PBE+U run on Sr₃Cr₂O₆ (R3̄c) finished: magnetic moment per atom = 0.00 μB per atom
HSE06@PBE run on Mg3Cd2ZnSe6 (P1), Cm order with 50% unlike pairs finished: computed energy band gap = 2.44 eV
GGA-PBEsol run on Ta₂O₅ (Cmmm), -2% uniaxial strain along [010] finished: strain-induced change in total energy = 4.746 meV per atom, σ_uniaxial (tensile > 0) = -5.834 GPa
WC run on NbCrMo (P3m1), on the lattice of NbWMo finished: computed energy band gap = 0.00 eV
GGA-PBEsol run on Co₅Ag₆Au (P3m1) (remark: doubtful) finished: DOS within ~0.4 eV of EF = 1.005 states/eV per atom, spin polarisation of the electronic states near the Fermi level = -34.05 %, largest on-site spin moment = 1.930 Bohr magnetons
SevenNet-l3i5 (machine-learned potential) run on InGaO₃ (I4/mcm), at 9 GPa finished: V/N = 10.5 Å3/atom [expt.: InGaO3 (P63/mmc) at ambient pressure: volume = 11.42 Å³/atom (diffraction)]
GGA-PBE run on ZnGeN2 (R-3m) finished: electron effective mass = 0.40 mₑ
GW (G0W0 from LDA) run on bromellite (BeO), +2.4% biaxial strain in the (10-10) plane, other dimensions held finished: computed minimum vertical band gap = 10.04 eV [expt.: unstrained BeO (P63mc): band gap = 10.59 eV (ground-state structure, not zinc-blende; at Γ)]
GGA-PBEsol run on MnSe₂ (Pa3̄) finished: V/N = 16.2 Å3/atom
GGA-PBE run on K2Zn3P2I2 (Ima2) finished: E_form = -0.65 eV/atom
optB88-vdW run on post-perovskite CaIrO₃, at 12 GPa (remark: doubtful) finished: magnetic moment per atom = 0.00 μB per atom [expt.: CaIrO3 (Cmcm) at ambient pressure: saturation moment per atom = 0.008 μB (polycrystal, 5 K, SQUID magnetometry)]
DFT-LDA run on B₂NP (P6̄m2) finished: V/N = 11.9 Å3/atom
GGA-PBEsol run on AlCu (R3̄m), -3% biaxial strain in the (0001) plane finished: DOS within ~0.2 eV of EF = 0.323 states/eV per atom, mean Fermi velocity ⟨vF⟩ = 8.443 10⁵ m/s, strain-induced change in total energy = 20.52 meV per atom, mean in-plane stress σ∥ (positive = tensile) = -8.566 GPa
PET-MAD-S 1.6 (machine-learned potential) run on ScVH₂ (Pmmm) finished: lowest optical-branch frequency at the BZ center (negative for an imaginary mode) = 199.4 1/cm
GGA-PBE run on WVO₄ (Cmmm), +1.2% uniaxial strain along [100] finished: DOS within ~0.2 eV of EF = 0.438 states/eV per atom, spin polarisation of the electronic states near the Fermi level = 55.03 %, largest on-site spin moment = 1.668 Bohr magnetons, strain-induced change in total energy = 2.295 meV per atom, σ_uniaxial (tensile > 0) = 5.960 GPa
GGA-PBE run on Sc₃InAl₂N₆ (P4mm), +0.8% biaxial strain in the (001) plane finished: V/N = 11.0 Å3/atom
rev-vdW-DF2 run on Ta4PI (P4mm) finished: V/N = 19.7 Å3/atom
GGA-PBE run on SnSi₄Ge₁₁ (Pm), +1% biaxial strain in the (010) plane (remark: doubtful: the gap is so narrow that the bands may be crossed or inverted) finished: computed energy band gap = 0.05 eV
SevenNet-l3i5 (machine-learned potential) run on TaNbO₅ (P2/m) finished: V/N = 18.4 Å3/atom
PBEsol0 run on Na4GeO3 (Cc), on the lattice of Na4SnO3 finished: computed energy band gap = 3.31 eV
PBE+U run on Mn₂S₃O₈ (C2/c) finished: magnetic moment per atom = 0.00 μB per atom
GW (G0W0 from PBEsol) run on KNbO₃ (Pm3̄m), +2.25% biaxial strain in the (001) plane, other dimensions held finished: computed energy band gap = 2.40 eV
GGA-PBEsol run on TiZr₃O₈ (C222) (remark: doubtful: it includes the strain energy of another functional's geometry) finished: E_form = -3.41 eV/atom
GGA-PBE run on tetragonal rutile VO₂ finished: Debye temperature from elastic wave velocities = 777.6 K [expt.: VO2.00 (alloy): Debye temperature = 700 K (powder, calorimetric, from heat capacity at 150 K, semiconducting phase)]
GGA-PBEsol run on CaMg2Bi2 (P-3m1), -0.5% biaxial strain in the (0001) plane finished: a-axis lattice constant = 4.710 Å, c-axis length = 7.623 Å, density ρ = 5.745 g cm⁻³, mean nearest-neighbour (NN) spacing = 2.978 Å, minimum first-shell distance around Mg = 2.905 Å, longest Mg–neighbour distance in the first coordination sphere = 2.975 Å [expt.: unstrained CaMg2Bi2 (Al2CaSi2 type, P-3m1): density = 5.8 g/cm³ (direct density measurement); unstrained CaMg2Bi2 (P-3m1): a = 4.73, c = 7.68 Å (diffraction)]
GFN1-xTB (tight binding) run on CoNi₃GeSi₃ (Pm) (remark: doubtful: it relaxed to a cell whose proportions differ from the given one's by over 8%) finished: Hill shear modulus = 43.06 GPa, Hill Young's modulus EH = 114.1 GPa, VRH Poisson's ratio = 0.325, isotropic aggregate VP = 5.191 km/s, isotropic aggregate VS = 2.645 km/s, Debye temperature from elastic wave velocities = 373.2 K
GGA-PBE run on Pb₂ScNbO₆ (Pmm2) finished: V/N = 14.4 Å3/atom
GGA-PBE run on InGa3As2Sb2 (Pm), -1% biaxial strain in the (001) plane finished: longest Ga–neighbour distance in the first coordination sphere = 2.714 Å, out-of-plane strain normal to (001) = 0.514 %
GGA-PBEsol run on In₃GaS₄ (Cmmm) finished: E_form = -0.46 eV/atom
MACE-MPA-0 (machine-learned potential) run on Sc3RuC4 (Immm) finished: E_form = -0.55 eV/atom
r2SCAN+D3(BJ) run on Pt₃TeSSe₄ (Cm), at 2 GPa finished: longest Se–neighbour distance in the first coordination sphere = 2.534 Å, dilatation ΔV/V = -4.927 %
r²SCAN run on HfSnS₂Se₂, freestanding sheet, +2% uniaxial strain in its plane, at right angles to a shortest lattice vector, other dimensions held (remark: doubtful: the gap is so narrow that the bands may be crossed or inverted) finished: computed minimum vertical band gap = 0.783 eV